Calculated properties

Mg4CdO5 (Immm, No. 71), at 4 GPa / PBEsol / mean atomic volume 9.9 A^3/atom
SrCaNb2O6 (P4/mmm) / PBEsol / mean atomic volume 12.8 A^3/atom
HfWC (P3m1, No. 156) / PBEsol (remark: without LO-TO splitting) / top zone-centre optical mode 660 cm-1
CaMgCo2Al8 (Cmmm), +2% biaxial strain in the (001) plane, other dimensions held / PET-OMat-S (machine-learned potential) / E(ε) − E(0) 7.087 meV per atom / mean biaxial stress (tension positive) 3.022 GPa
Ga5P2As2Sb (Cm, No. 8), -1.5% biaxial strain in the (001) plane / GFN1-xTB (tight binding) / E(ε) − E(0) 3.630 meV per atom / mean biaxial stress (tension positive) -1.624 GPa
211 MAX phase Nb2CAl / SCAN / density of states within about 0.2 eV of the Fermi energy 0.377 states/eV per atom
Na4CuTl3 (P-4m2, No. 115) / PBE / calculated band gap 0.00 eV
Sn2STe (Cm, No. 8), -2% uniaxial strain along [100] / PET-MAD-S 1.6 (machine-learned potential) / E(ε) − E(0) 0.836 meV per atom / uniaxial tensile stress (negative in compression) -0.471 GPa
W2Sn2S3Se5 (Pm, No. 6) / PBE+D3(BJ) / mean atomic volume 21.7 A^3/atom
ZnTlGaO4 (R3m, No. 160), +0.75% biaxial strain in the (10-10) plane / PBEsol / E(ε) − E(0) 0.757 meV per atom / mean biaxial stress (tension positive) 1.485 GPa
Li4AgInGe2 (R-3m, No. 166) / PBE (remark: doubtful: it includes the strain energy of another functional's geometry) / ΔE_f -0.24 eV per atom
AuAg4 (Ccce) / r2SCAN / density of states within about 0.2 eV of the Fermi energy 0.241 states/eV per atom
TaWCo (P3m1, No. 156) / r2SCAN (remark: doubtful: it includes the strain energy of another functional's geometry) / ΔE_f 0.37 eV per atom
MoIr (P-3m1, No. 164) / PBEsol / density 16.21 g cm⁻³ / mean distance to the closest neighbouring atom 2.666 Å / lattice constant a 2.743 Å / unit cell dimension c 9.058 Å / ⟨d⟩ from the Mo site to its 12 NNs 2.770 Å
rocksalt InN (Fm-3m, No. 225), at 3 GPa / TPSS / mean atomic volume 12.7 A^3/atom; vs experimental value: InN (P63mc) at ambient pressure: volume = 15.39 Å³/atom (diffraction)
3C-SiC (F-43m, No. 216) / TPSS (remark: doubtful: it includes the strain energy of another functional's geometry) / ΔE_f -0.37 eV per atom; vs experimental value: formation enthalpy = -62.7 kJ/mol (3C, 298 K)